Q: What does PBE give for NbVP2 in Imm2 (remark: doubtful)?
A: The D(E) averaged from about 0.2 eV below to about 0.2 eV above EF is 0.238 states/eV per atom.

Q: What does PBEsol give for Heusler Co2SnTi in #225?
A: The average band velocity magnitude at EF is 2.738 10⁵ m/s and the largest on-site spin moment is 1.011 μ_B.
When it is measured, the ordered moment is 1.03 μB (for Co, Moment per Co).